First-principles data

MgNbRuAl (1 1 0) in F-43m, cubic (d_slab = 17.7 Å) was studied in DFT-r2SCAN, where its calculated E_gap equals 0.00 eV.
In4AlAsSb4 (1 0 0) in Imm2, orthorhombic (d_slab = 9.0 Å) was studied in DFT-PBEsol, where its calculated E_gap equals 0.66 eV.
Fr2Zn2Te3 in C2/m, monoclinic was studied in mBEEF, where its calculated E_gap equals 0.94 eV.
A (100) slab of NbFe4B2 (thickness t ≈ 8 Å (ordered-cell indices), Os substitution at the outermost Fe sites) was studied in DFT-HSE06, where its calculated E_gap equals 0.00 eV.
Within DFT (LDA), the (10-10) surface of Cd5ZnSe6 in P31m (19.1 Å film) is found to have a calculated E_gap of 0.93 eV.
Zr5TiN6 in P-6, hexagonal was studied in DFT-HSE06, where its calculated E_gap equals 0.00 eV.
Within PBEsol+DMFT, a (100) slab of CuFeSb (about 8 Å thick, with gold in place of the outermost copper) is found to have a calculated E_gap of 0.00 eV.
Sc5Ag4Zn (1 1 0) in P4/mmm, tetragonal (d_slab = 7.2 Å) was studied in DFT-HSE06, where its calculated E_gap equals 0.00 eV.
Within DFT-HSE06, MnCoGe in P-62m, hexagonal is found to have a calculated E_gap of 0.00 eV.
Within DFT-r2SCAN, Ga6P5Sb (0 1 0) in Cm, monoclinic (d_slab = 5.9 Å) (remark: doubtful: the gap is so narrow that the bands may be crossed or inverted) is found to have a calculated E_gap of 0.14 eV.
Within HSEsol, PtNi3 (1 0 0) in I4/mmm, tetragonal (d_slab = 5.4 Å) is found to have a calculated E_gap of 0.00 eV.
Within DFT-HSE06, SrRh2B2 (0 1 0) in Fddd, orthorhombic (d_slab = 9.3 Å) is found to have a calculated E_gap of 0.00 eV.
Within DFT-HSE06, the (001) surface of Pd8AuSn2 in Immm (12.0 Å film) is found to have a calculated E_gap of 0.00 eV.
ordered Hf0.5Ti0.5Te2 (1 1 0) in Imma, orthorhombic (d_slab = 11.0 Å) was studied in DFT-r2SCAN (remark: doubtful: the gap is so narrow that the bands may be crossed or inverted), where its calculated E_gap equals 0.09 eV.
A (100) slab of LaAuGaAl2 (t_film ≈ 9 Å, surface ∥ parent {100}_tet) was studied in DFT-PBEsol, where its calculated E_gap equals 0.00 eV.
Within HISS, a (100) slab of YInGaN3 (thickness t ≈ 11 Å (ordered-cell indices), Sb substitution at the outermost N sites) is found to have a calculated E_gap of 0.77 eV.
MgNi3 in P63/mmc was studied in v2-sregTM, where its calculated E_gap equals 0.00 eV.
Within vdW-DF2, a (110) slab of Ba2SrZn (thickness: approx. 8 Å) is found to have a calculated E_gap of 0.00 eV.
InCu3O2 (0 1 0) in Cmce, orthorhombic (d_slab = 11.0 Å) was studied in HISS, where its calculated E_gap equals 1.14 eV.
Within DFT-PBEsol, Pd8AgGa2 (1 1 0) in C2/m, monoclinic (d_slab = 11.4 Å) is found to have a calculated E_gap of 0.00 eV.
Pt2AgGa2 (1 0 1) in P4/mbm, tetragonal (d_slab = 10.5 Å) was studied in DFT-r2SCAN, where its calculated E_gap equals 0.00 eV.
RbNaSe in P4/nmm, tetragonal was studied in DFT (LDA), where its calculated E_gap equals 1.59 eV.
The (11-20) surface of SnTe2 in P-3m1 (10.7 Å film) was studied in DFT-PBEsol, where its calculated E_gap equals 0.00 eV.
Within HSE12s, potassium lanthanum sulfide (11-20) in R-3m, rhombohedral (d_slab = 6.4 Å) is found to have a calculated E_gap of 2.73 eV. Experiment gives KLaS2 (R-3m) a band gap of 3.82 eV (doped, band edge in photoluminescence excitation).
Within HSEsol, Ti6C2O (0 0 1) in P4_2/mnm, tetragonal (d_slab = 4.6 Å) is found to have a calculated E_gap of 0.00 eV.
Within DFT-HSE06, ordered GaP0.75Sb0.25 (1 0 0) in I-42m, tetragonal (d_slab = 11.2 Å) is found to have a calculated E_gap of 0.40 eV.
Sn6Te7S2 in P1, triclinic was studied in r2SCAN+rVV10, where its calculated E_gap equals 0.00 eV.
Within DFT-r2SCAN, BeGeP2 in Fdd2, orthorhombic is found to have a calculated E_gap of 1.15 eV.
A 2D form of Nb2Mo3Se10 in Cm, monoclinic (2L) was studied in rVV10, where its calculated E_gap equals 0.00 eV.
A (100) slab of CeCu2Si2 (about 8 Å thick, with lanthanum in place of the outermost cerium) was studied in LDA+U, where its calculated E_gap equals 0.00 eV.
Mg2Ga2Al3 (1 0 0) in C2/m, monoclinic (d_slab = 14.2 Å) was studied in DFT-HSE06, where its calculated E_gap equals 0.00 eV.
cotunnite-type manganese(II) fluoride (0 0 1) (d_slab = 13.7 Å) was studied in HSEsol (remark: not the ground state; doubtful: the cells may differ in a second way, such as a distortion that only some of them made, so their differences needn't come from the stated change), where its calculated E_gap equals 4.17 eV. Measurements on bulk MnF2 (rutile, P42/mnm) find a band gap of 9.0 eV.